Q: What does r2SCAN give for Sc4PTe4 in #12?
A: The density of states within about 0.2 eV of the Fermi level is 0.354 states/eV per atom.

Q: What does B1WC give for In2SnTe4S in #1?
A: The calculated band gap is 1.04 eV.

Q: What does PBEsol+SOC give for PtIrCu2 in #225 (in the PtAgCu2 lattice) (remark: doubtful)?
A: The calculated band gap is 0.00 eV.

Q: What does PBEsol give for OsGe in #198?
A: The energy of formation is 0.08 eV per atom.

Q: What does PBEsol give for TiNbAu in #164?
A: The calculated band gap is 0.00 eV.

Q: What does HSE06 give for AgZr3 in P-6m2?
A: The density of states within about 0.2 eV of the Fermi level is 0.836 states/eV per atom and the mean Fermi velocity is 3.726 10⁵ m/s.

Task: estimate the r2SCAN+D3(BJ) result for LuSbI6 in #5 ((001) plane strained biaxially by +2%) (remark: without LO-TO splitting).
Answer: top optical phonon 156 cm⁻¹

In experiments on unstrained MgGeO3 (Pbca), the optical gap is 5.68 eV (polycrystal, 295 K, diffuse reflectance).
Q: What does mBJ give for ilmenite-type MgGeO3 in R-3 (+1.5% biaxial strain in the (10-10) plane)?
A: The calculated band gap is 5.93 eV.